| Compound | Space group | Case | Theory | Result | expt. |
|---|---|---|---|---|---|
| In$_6$N$_4$PAs | P3m1, No. 156 | - | N12 | Voigt–Reuss–Hill shear modulus 36.84 GPa; modulus of elasticity (Hill average) 97.56 GPa; elastic modulus C$_{11}$ 141.7 GPa; elastic modulus C$_{12}$ 65.49 GPa; elastic modulus C$_{13}$ 63.29 GPa; elastic modulus C$_{33}$ 167.1 GPa | - |
| TiAgCuAl | F-43m | on the lattice of ScAgCuAl | PET-OMat-S (machine-learned potential) | Voigt–Reuss–Hill shear modulus 26.49 GPa; modulus of elasticity (Hill average) 72.22 GPa; elastic modulus C$_{11}$ 99.42 GPa; elastic modulus C$_{12}$ 82.31 GPa; elastic modulus C$_{44}$ 53.80 GPa; isotropic Poisson ratio (VRH) 0.363 | - |
| AlGa3S4Br4 | Cm | - | PET-OMAD-S+D3(BJ) (machine-learned potential) | Voigt–Reuss–Hill shear modulus 15.85 GPa; modulus of elasticity (Hill average) 38.96 GPa; isotropic Poisson ratio (VRH) 0.229 | - |
| Sc$_3$Ca$_2$Se$_6$ | C2/m, No. 12 | in the unit cell of Ca$_2$Sc$_3$S$_6$ | MACE-MPA-0 (machine-learned potential) | Voigt–Reuss–Hill shear modulus 46.92 GPa; modulus of elasticity (Hill average) 118.5 GPa; isotropic Poisson ratio (VRH) 0.263; isotropic aggregate V$_P$ 5.518 km/s; polycrystalline transverse sound velocity 3.128 km/s; θ$_D$^el 371.3 K | - |
| cubic HfO$_2$ | Fm$\bar{3}$m, No. 225 | - | r2SCAN | Voigt–Reuss–Hill shear modulus 122.9 GPa; modulus of elasticity (Hill average) 320.2 GPa; elastic modulus C$_{11}$ 599.1 GPa; elastic modulus C$_{12}$ 106.9 GPa; elastic modulus C$_{44}$ 74.10 GPa | HfO2 (P21/c): shear modulus 109.2 GPa (powder, sonic resonance at room temperature); HfO2 (monoclinic, P21/c): Young's modulus 240 GPa (298 K) |
| Al$_3$Pd$_2$Fe | P4/mmm, No. 123 | - | MACE-MPA-0 (machine-learned potential) | Voigt–Reuss–Hill shear modulus 71.58 GPa; modulus of elasticity (Hill average) 188.1 GPa; elastic modulus C$_{11}$ 236.3 GPa; elastic modulus C$_{12}$ 125.0 GPa; elastic modulus C$_{13}$ 142.9 GPa; elastic modulus C$_{33}$ 218.7 GPa | - |
| In$_4$B$_3$P$_7$ | Imm2, No. 44 | - | PET-MAD-S 1.6 (machine-learned potential) | Voigt–Reuss–Hill shear modulus 54.81 GPa; modulus of elasticity (Hill average) 137.7 GPa; isotropic Poisson ratio (VRH) 0.256; theoretical Vickers hardness (H$_v$, empirical model) 8.276 GPa; isotropic aggregate V$_P$ 6.095 km/s; polycrystalline transverse sound velocity 3.490 km/s | - |
| AuSi$_4$P$_2$ | C2/m, No. 12 | - | SevenNet-0 (machine-learned potential) | Voigt–Reuss–Hill shear modulus 28.95 GPa; modulus of elasticity (Hill average) 80.24 GPa; isotropic Poisson ratio (VRH) 0.386; isotropic aggregate V$_P$ 5.507 km/s; polycrystalline transverse sound velocity 2.375 km/s; θ$_D$^el 309.7 K | - |
| BiKSSe | Cm, No. 8 | - | PET-OMAD-S+D3(BJ) (machine-learned potential) | Voigt–Reuss–Hill shear modulus 24.14 GPa; modulus of elasticity (Hill average) 60.67 GPa; largest normal-mode wavenumber at the simulation cell's Brillouin-zone center 231.0 1/cm; energy relative to the R3m ordering with 33% unlike pairs 4.317 meV atom⁻¹; isotropic Poisson ratio (VRH) 0.256; isotropic aggregate V$_P$ 3.642 km/s | - |
| Ge6Se5Te | C2/m | - | MACE-MPA-0 (machine-learned potential) | Voigt–Reuss–Hill shear modulus 23.62 GPa; modulus of elasticity (Hill average) 57.36 GPa; isotropic Poisson ratio (VRH) 0.214; isotropic aggregate V$_P$ 3.413 km/s; polycrystalline transverse sound velocity 2.058 km/s; θ$_D$^el 235.6 K | - |
| ZnMgAg$_2$Pd$_4$ | P4/mmm, No. 123 | - | PET-MAD-S 1.6 (machine-learned potential) | Voigt–Reuss–Hill shear modulus 39.17 GPa; modulus of elasticity (Hill average) 105.6 GPa; elastic modulus C$_{11}$ 167.8 GPa; elastic modulus C$_{12}$ 64.95 GPa; elastic modulus C$_{13}$ 110.9 GPa; elastic modulus C$_{33}$ 135.0 GPa | - |
| FeCuBr$_2$I$_2$ | P1, No. 1 | - | r2SCAN | Voigt–Reuss–Hill shear modulus 6.43 GPa; modulus of elasticity (Hill average) 15.56 GPa; largest atomic spin magnetic moment 3.727 Bohr magnetons; isotropic Poisson ratio (VRH) 0.209; isotropic aggregate V$_P$ 1.999 km/s; polycrystalline transverse sound velocity 1.212 km/s | - |